{"formula": "RuO2", "sg": "P42/mnm", "case": "-1.5% biaxial strain in the (001) plane", "observed": "unstrained RuO2 (P42/mnm): a = 4.493, c = 3.103 Å (time-of-flight powder neutron diffraction); unstrained RuO2 (tetragonal, P42/mnm): density = 6.97 g/cm³ (relative density)", "xc": "DFT-PBEsol", "lattice parameter along the a axis [Å]": 4.399, "unit-cell parameter c [Å]": 3.126, "crystallographic density Dx [g/cm³]": 7.304, "average nearest-neighbor distance [Å]": 1.914, "shortest O nearest-neighbour distance [Å]": 1.914, "longest O–neighbour distance in the first coordination sphere [Å]": 1.969}
{"formula": "BeSO4", "sg": "I-4", "case": "+2.4% biaxial strain in the (001) plane", "observed": "unstrained BeSO4 (I-4): volume = 11.59 Å³/atom (diffraction)", "xc": "DFT (LDA)", "V/N [Å³/atom]": 11.6}
{"formula": "hexagonal close-packed lutecium", "case": "+3% isotropic strain within the (0001) plane", "observed": "unstrained Lu (P63/mmc): resistivity = 76.6 μΩ cm (in the basal plane, 295 K, handbook value), resistivity = 34 μΩ cm (single crystal, along c, at normal temperature), electron–phonon coupling constant = 0.31", "xc": "DFT-PBEsol", "softest optical mode frequency at q = 0 (negative if unstable) [1/cm]": 75.54, "300 K lattice-scattering resistivity in the basal plane [μΩ-cm]": 53.14, "c-axis electron-phonon resistivity at 300 K [μΩ-cm]": 22.33, "λep": 0.517, "electronic mean free path ℓ at 300 K [nm]": 2.957}
{"formula": "Al3CuNi", "sg": "P3m1, No. 156", "xc": "PET-OMat-S (machine-learned potential)", "bulk modulus B [GPa]": 120}
{"formula": "rock-salt lead monoselenide", "sg": "Fm-3m, No. 225", "observed": "volume = 28.67 Å³/atom (298 K, diffraction)", "xc": "PET-OMAD-S (machine-learned potential)", "V/N [Å³/atom]": 28.4}
{"formula": "AlGaP2", "sg": "P-4m2, No. 115", "case": "under biaxial strain of +2% in the (001) plane, other dimensions fixed", "xc": "DFT-PBEsol", "electron band mass [mₑ]": 0.28}
{"formula": "Zn4TeSe3", "sg": "P-43m, No. 215", "xc": "DFT-PBEsol", "electron band mass [mₑ]": 0.09}
{"formula": "PtAg3", "sg": "Pmmm", "xc": "PBEsol+SOC", "electronic density of states near the Fermi level (within about 0.2 eV) [states/eV per atom]": 0.374, "average Fermi velocity [10⁵ m/s]": 6.939}
{"formula": "Al2GaAsP2", "sg": "P3m1, No. 156", "xc": "WC", "V/N [Å³/atom]": 21.5}
{"formula": "Al3PAs2", "sg": "P3m1", "xc": "GFN1-xTB (tight binding)", "softest optical mode frequency at q = 0 (negative if unstable) [1/cm]": 45.71}
{"formula": "zinc-blende BeS", "sg": "F-43m", "case": "at 9 GPa", "xc": "revPBE", "V/N [Å³/atom]": 13.6}
{"formula": "Zr3Al", "sg": "Pm-3m", "observed": "volume = 21.18 Å³/atom (diffraction)", "xc": "DFT (r2SCAN)", "V/N [Å³/atom]": 20.9}
{"formula": "B2 ruthenium monoaluminide", "sg": "Pm-3m, No. 221", "case": "+0.8% isotropic strain within the (001) plane", "observed": "unstrained RuAl (Pm-3m): volume = 13.39 Å³/atom (diffraction)", "xc": "optB88-vdW", "V/N [Å³/atom]": 13.6}
{"formula": "α-quartz SiO2", "sg": "P3121", "case": "+2.4% biaxial strain in the (0001) plane", "observed": "unstrained SiO2 (P3221): volume = 13.03 Å³/atom (diffraction)", "xc": "PET-OMAD-S (machine-learned potential)", "V/N [Å³/atom]": 13.4}
{"formula": "gallium monoarsenide", "observed": "a = 5.65 Å (zincblende, 298 K), density = 5.32 g/cm³ (zincblende, 300 K)", "xc": "DFT-PBEsol", "lattice parameter along the a axis [Å]": 5.661, "crystallographic density Dx [g/cm³]": 5.295, "average nearest-neighbor distance [Å]": 2.451, "shortest As nearest-neighbour distance [Å]": 2.451, "longest As–neighbour distance in the first coordination sphere [Å]": 2.451}
{"formula": "SrGaSnH", "sg": "P3m1", "case": "+3% uniaxial strain along [0001]", "xc": "DFT-PBEsol", "modulus of rigidity (Hill average) [GPa]": 31.31, "VRH Young's modulus [GPa]": 74.94, "elastic stiffness c11 [GPa]": 112.9, "elastic stiffness c12 [GPa]": 29.92, "elastic stiffness c13 [GPa]": 16.96}
{"formula": "tiemannite (mercury(II) selenide)", "observed": "volume = 28.15 Å³/atom (diffraction)", "xc": "MACE-MPA-0+D3(BJ) (machine-learned potential)", "V/N [Å³/atom]": 29.7}
{"formula": "AlB2-type tantalum diboride", "xc": "DFT-PBE", "electronic density of states near the Fermi level (within about 0.2 eV) [states/eV per atom]": 0.354, "average Fermi velocity [10⁵ m/s]": 8.470}
{"formula": "Ru4YLaSi4", "sg": "Cmmm, No. 65", "xc": "PET-OMAD-S (machine-learned potential)", "bulk modulus B [GPa]": 138}
{"formula": "copper", "case": "+1.6% isotropic strain within the (001) plane", "xc": "DFT-PBE", "resistivity–mean free path product in the basal plane [10⁻¹⁶ Ω m²]": 6.781, "ρλ product along [001] [10⁻¹⁶ Ω m²]": 6.902, "mean in-plane normal stress in the tension-positive convention [GPa]": 1.247}
{"formula": "fcc metallic lithium", "case": "+1.2% isotropic strain within the (110) plane", "xc": "SevenNet-l3i5 (machine-learned potential)", "strain-induced change in total energy [meV/atom]": 0.385, "mean in-plane normal stress in the tension-positive convention [GPa]": 0.255}
{"formula": "TaScS2", "sg": "P-6m2", "xc": "revPBE", "calculated band gap [eV]": 0.00}
{"formula": "aluminium arsenide", "case": "at a pressure of 1.5 GPa", "xc": "rVV10", "directional harmonic mean hole mass ⟨1/mh*⟩⁻¹ [mₑ]": 0.220}
{"formula": "rutile plumbic oxide", "xc": "DFT-PBEsol", "softest optical mode frequency at q = 0 (negative if unstable) [1/cm]": 20.76}